Calculated properties

## rhombohedral AlInO3 (space group R-3c)
DFT-PBE results
ΔHf: -2.2 eV/atom

## rhombohedral ordered Si2.5Ge0.5C2 (space group R3m)
GFN1-xTB (tight binding) results
average volume per atom: 14 Å3/atom

## trigonal ordered Sn0.4375Ge0.125Si0.4375 (space group P3m1), under an applied pressure of 3 GPa
DFT-PBEsol results
mean density of states in a window of roughly ±0.4 eV centred on EF: 0.171 states/eV per atom

## vacancy-ordered double perovskite SnCs2Br6 (space group Fm-3m), with the lattice vectors of Cs2SnCl6
DFT (LDA) results
remark: without LO-TO splitting
highest phonon wavenumber at q = 0 (without LO–TO splitting): 242 cm-1
experiment: unstrained SnCs2Br6 (Fm-3m): highest zone-centre phonon 222 cm⁻¹ (298 K, nu3 (t1u) mode)

## monoclinic GaCuSSe (space group Cc), (100) in-plane biaxial strain of -2.4%
DFT-PBE results
longest Se bond length in the first coordination shell: 2.459 Å
εzz (z normal to the (100) plane): 1.674 %

## 4H-SiC, (0001) in-plane biaxial strain of +1.5%
non-SCC DFTB (tight binding) results
remark: without LO-TO splitting
highest phonon wavenumber at q = 0 (without LO–TO splitting): 776 cm-1
experiment: unstrained SiC (3C (zinc blende), F-43m): highest zone-centre phonon 797.5 cm⁻¹ (292 K, FTIR reflectance)

## tetragonal GaLiO2 (space group P4/mmm), ε_[001] = +0.8%, uniaxial
DFT (LDA) results
mean transverse strain ε_trans: -0.183 %

## rutile TiO2 (space group P42/mnm), -0.5% biaxial strain in the (001) plane
DFT-PBEsol results
E(ε) − E(0): 0.634 meV/atom
⟨σ∥⟩ (tension positive): -1.868 GPa

## tetragonal WS3 (space group P4/ncc)
PET-MAD-S 1.6 (machine-learned potential) results
remark: doubtful: it includes the strain energy of another functional's geometry
ΔHf: -0.3 eV/atom

## monoclinic Al2Ga2InScN6 (space group Cm), (100) in-plane biaxial strain of +1%
DFT-r2SCAN results
longest Ga bond length in the first coordination shell: 2.030 Å
εzz (z normal to the (100) plane): -0.845 %

## Mg6ZnS7 (space group R-3m), -1% uniaxial strain along [0001]
r²SCAN+D3(BJ) results
direction-averaged hole mass mh (harmonic mean): 1.016 mₑ

## orthorhombic Ga3Cd5 (space group Pmmm)
PW91 results
remark: doubtful
mean density of states in a window of roughly ±0.2 eV centred on EF: 0.344 states/eV per atom

## rhombohedral ordered WSe0.25S1.75 (space group R3m), (0001) in-plane biaxial strain of -0.5%
SevenNet-l3i5+D3(BJ) (machine-learned potential) results
average volume per atom: 17 Å3/atom

## theta-TaN, under an applied pressure of 12 GPa
DFT (LDA) results
mean density of states in a window of roughly ±0.2 eV centred on EF: 0.038 states/eV per atom

## orthorhombic In3PSb2 (space group Cmcm)
MACE-MPA-0 (machine-learned potential) results
remark: doubtful: the cells may differ in a second way, such as a distortion that only some of them made, so their differences needn't come from the stated change
average volume per atom: 26 Å3/atom

## orthorhombic WCoP (space group Pnma), ε_[010] = +0.5%, uniaxial
DFT-PBEsol results
mean density of states in a window of roughly ±0.4 eV centred on EF: 0.613 states/eV per atom
E(ε) − E(0): 0.209 meV/atom
uniaxial stress (tension positive): 1.284 GPa

## cubic perovskite NbSrO3 (space group Pm-3m), ε_[001] = -3%, uniaxial
DFT-PBEsol results
ρ_calc: 5.953 g/cm³
avg. NN distance rNN: 2.150 Å
shortest bond length from Sr to its first coordination sphere: 2.808 Å
longest Sr bond length in the first coordination shell: 2.860 Å
mean transverse strain ε_trans: 0.647 %

## trigonal Ga2AlIn3N6 (space group P31m), under uniaxial strain of +3% in the [0001] direction, other dimensions fixed
DFT-PBEsol results
effective mass of electrons: 0.06 mₑ

## Ga2GeSiO7 (space group Cm)
DFT-PBEsol results
effective mass of electrons: 0.32 mₑ

## monoclinic NiCo3Si8 (space group C2/m), ε_[100] = -1%, uniaxial
DFT-PBE results
average volume per atom: 13 Å3/atom

## monoclinic Ga3Sc4N7 (space group C2/m)
PET-OMat-S (machine-learned potential) results
minimum optical phonon frequency ω_min at the Γ point (imaginary modes negative): -117.5 cm-1

## monoclinic TiSeTe (space group Pm), with the lattice vectors of MoSeTe
PBE+D3(BJ) results
mean density of states in a window of roughly ±0.4 eV centred on EF: 0.460 states/eV per atom

## rhombohedral ordered In0.5Ga1.5O3 (space group R3), (0001) biaxial strain, ε∥ = +3%, ε⊥ = 0
DFT (LDA) results
direction-averaged hole mass mh (harmonic mean): 1.862 mₑ
⟨σ∥⟩ (tension positive): 14.57 GPa

## cubic ordered InSb0.25P0.75 (space group P-43m), (001) in-plane biaxial strain of +1.6%
GFN1-xTB (tight binding) results
remark: without LO-TO splitting
highest phonon wavenumber at q = 0 (without LO–TO splitting): 320 cm-1

## monoclinic KRbH4N2 (space group Pm)
DFT-r2SCAN results
remark: doubtful
direction-averaged hole mass mh (harmonic mean): 1.559 mₑ

## alpha′-InAg3
optB88-vdW results
mean density of states in a window of roughly ±0.2 eV centred on EF: 0.307 states/eV per atom
average electron speed at the Fermi level: 12.30 10⁵ m/s
Voigt–Reuss–Hill shear modulus: 19.14 GPa
E_VRH: 53.34 GPa
elastic modulus C11: 93.64 GPa
elastic modulus C12: 78.41 GPa
experiment: InAg3 (alloy, P63/mmc): Young's modulus 82.3 GPa (303 K, nanoindentation)

## L12 Ni3Pt, under an applied pressure of 2 GPa
DFT-PBEsol results
remark: doubtful
average electron speed at the Fermi level: 2.264 10⁵ m/s

## monoclinic NiLiO2 (space group C2/m)
DFT-PBE results
average volume per atom: 9 Å3/atom

## trigonal ordered Ta0.5Nb0.5P (space group P3m1)
DFT-PBEsol results
average electron speed at the Fermi level: 2.023 10⁵ m/s

## monoclinic PbGeSi4N8 (space group Pm)
HSE06@PBE results
computed Eg (direct): 2.864 eV

## tetragonal TiZrPb2O6 (space group P4/mmm)
SevenNet-l3i5 (machine-learned potential) results
elastic modulus C44: 69.07 GPa

## KRbVF6 (space group F-43m)
DFT-PBEsol results
average volume per atom: 20 Å3/atom